First-principles data

Task: estimate the r²SCAN+D3(BJ) result for Cs2SeI4 (I4/mmm) (+2.4% biaxial strain in the (001) plane, other dimensions held).
Answer: static permittivity 6.8

Task: estimate the AM05 result for Ag3Zn2Mg3 (P-62m).
Answer: energy of formation -0.09 eV per atom

Task: estimate the DFT-r2SCAN result for MnNi2CuN (P4/mmm) (remark: not the ground state).
Answer: density 7.690 g/cm³, mean distance to the nearest neighbour 2.036 Å, lattice constant a 3.738 Å, lattice constant c 3.862 Å and mean distance from the Ni site to its 2 nearest neighbours 1.869 Å

Task: estimate the DFT-HSE06 result for stannite-type SnHgCu2S4 (under uniaxial strain of -2% in the [110] direction).
Answer: theoretical band gap 0.79 eV
As measured, unstrained SnHgCu2S4 (I-42m) has a band gap of 0.83 eV (powder, UV/Vis/NIR diffuse reflectance).

Q: What does DFT-PBEsol give for PdRu (P-3m1)?
A: The density of states within about 0.2 eV of the Fermi level is 1.159 states/eV per atom, the mean Fermi velocity is 3.722 10⁵ m/s, the Drude plasma energy (mean over directions) is 6.563 eV, the Drude plasma energy (in the basal plane) is 6.943 eV, the Drude plasma energy (along c) is 5.728 eV and the resistivity times mean free path, ρλ (mean over directions) is 5.925 10⁻¹⁶ Ω m².

Q: What does DFT-r2SCAN give for MgIrGa (I4mm) (+2% biaxial strain in the (001) plane, other dimensions held)?
A: The mean distance to the nearest neighbour is 2.664 Å and the shortest distance from Ga to its first shell of neighbours is 2.607 Å.

Task: estimate the SevenNet-0 (machine-learned potential) result for VPd2Au (P4/mmm).
Answer: shear modulus (Hill average) 49.15 GPa, Young's modulus (Hill average) 135.0 GPa, elastic constant C11 275.5 GPa, elastic constant C12 118.4 GPa, elastic constant C13 152.5 GPa and elastic constant C33 205.6 GPa

Task: estimate the r²SCAN+rVV10 result for CoAgP (P4/nmm).
Answer: density of states within about 0.2 eV of the Fermi level 0.503 states/eV per atom, spin polarisation near the Fermi level 49.45 % and largest spin moment on one atom 0.609 μB

Q: What does DFT-HSE06 give for Si7C (I-42m)?
A: The theoretical band gap is 1.00 eV.

Task: estimate the DFT-HSE06 result for NiMgP (P-6m2).
Answer: energy of formation -0.59 eV per atom

Task: estimate the DFT-PBEsol result for ZnBe3Se3Te (Pm).
Answer: lowest optical phonon at the zone centre (negative if imaginary) 53.54 cm⁻¹, mean electronic relative permittivity 6.925 and long-wavelength refractive index (mean over directions) 2.631

Task: estimate the DFT-r2SCAN result for La6Sb2Se3S (C2).
Answer: density of states within about 0.4 eV of the Fermi level 0.518 states/eV per atom

Q: What does DFT-HSE06 give for AgCuGa4 (P4/mmm)?
A: The theoretical band gap is 0.00 eV.

Q: What does DSH give for 1:2 ordered perovskite barium calcium tantalate ([1-100]–[11-20] shear strain: +4.5%)?
A: The theoretical smallest direct gap is 6.263 eV.

Task: estimate the DFT-PBEsol result for GaAu3Ca2 (Cm).
Answer: volume 21.2 Å³ per atom

Q: What does DFT-r2SCAN give for WRbCs2Br6 (Fm-3m)?
A: The volume is 38.2 Å³ per atom.